First-principles data

Q: What does PBEsol give for rhombohedral Ba3Au2 in R-3, rhombohedral?
A: The cell volume per atom is 35.9 Å³/atom.

Task: estimate the PBE result for orthorhombic ScZr3Si4 in Imm2, orthorhombic (biaxially strained by +3% in the (001) plane).
Answer: cell volume per atom 18.6 Å³/atom

Task: estimate the PBE result for orthorhombic Er2Mn3Ge5 in Ibam, orthorhombic.
Answer: cell volume per atom 16.7 Å³/atom

Task: estimate the PBEsol result for cubic Ba2ZrTiO6 in Fm-3m, cubic (biaxially strained by +4.5% in the (001) plane).
Answer: cell volume per atom 14.5 Å³/atom

Q: What does PET-OMat-S (machine-learned potential) give for monoclinic CoPt2NiGe4 in Pm, monoclinic (+1.6% uniaxial deformation along [100])?
A: The cell volume per atom is 15.2 Å³/atom.

Task: estimate the PBEsol result for monoclinic In4GaScN6 in Cm, monoclinic.
Answer: cell volume per atom 14.4 Å³/atom

Q: What does PBEsol give for tetragonal Mn6RuPtN2 in P4/mmm, tetragonal (remark: doubtful)?
A: The cell volume per atom is 11.0 Å³/atom.

Q: What does SevenNet-0+D3(BJ) (machine-learned potential) give for YSc3O6 in R3?
A: The cell volume per atom is 12.7 Å³/atom.

Task: estimate the PBEsol result for tetragonal GeSi5N8 in I-4, tetragonal.
Answer: cell volume per atom 9.9 Å³/atom

Q: What does optB88-vdW give for TiSiC2 in R3m (+2% biaxial strain in the (0001) plane)?
A: The cell volume per atom is 12.4 Å³/atom.

Task: estimate the r²SCAN result for monoclinic PtNi3GeSi3 in Pm, monoclinic (+3% uniaxial deformation along [100]).
Answer: cell volume per atom 13.2 Å³/atom

Q: What does PET-MAD-S 1.6 (machine-learned potential) give for monoclinic Cu6SnMoS8 in Pm, monoclinic?
A: The cell volume per atom is 18.8 Å³/atom.

Q: What does LDA give for TiTaSi2 in P-6m2?
A: The cell volume per atom is 14.8 Å³/atom.

Task: estimate the MACE-MPA-0 (machine-learned potential) result for Cd4S2SeTe in P3m1.
Answer: cell volume per atom 29.8 Å³/atom

Task: estimate the PBE result for monoclinic In10GaSn in C2, monoclinic.
Answer: cell volume per atom 27.0 Å³/atom

In the lab, Sn2OF2 (C2/m) shows a volume of 18.87 Å³/atom (diffraction).
Task: estimate the LDA result for monoclinic Sn2OF2 in C2/m, monoclinic.
Answer: cell volume per atom 17.2 Å³/atom

Task: estimate the SevenNet-0 (machine-learned potential) result for Ti2CN in P4/mmm.
Answer: cell volume per atom 9.9 Å³/atom

Task: estimate the r²SCAN result for monoclinic Hf3Ti5N8 in P2/m, monoclinic (biaxially strained by +2% in the (001) plane).
Answer: cell volume per atom 10.6 Å³/atom

Task: estimate the PBE result for orthorhombic AgCuAu2Sn2 in Cmcm, orthorhombic.
Answer: cell volume per atom 19.9 Å³/atom

Q: What does r²SCAN give for tetragonal TiNiSi2 in P4/mmm, tetragonal (biaxially strained by -1.5% in the (001) plane)?
A: The cell volume per atom is 12.3 Å³/atom.

When unstrained FeNi (P4/mmm) is measured, the volume is 11.49 Å³/atom (diffraction).
Task: estimate the PET-OMat-S (machine-learned potential) result for L10 FeNi in P4/mmm, tetragonal (biaxially strained by +1% in the (001) plane).
Answer: cell volume per atom 11.3 Å³/atom

Q: What does PBE give for tetragonal Ag2InGaS4 in I-4, tetragonal?
A: The cell volume per atom is 23.7 Å³/atom.

Task: estimate the PBE result for PbSn in P63/mmc.
Answer: cell volume per atom 33.2 Å³/atom

Q: What does PBEsol give for NiCo2B in Pnma (+1.5% biaxial strain in the (001) plane)?
A: The cell volume per atom is 9.2 Å³/atom.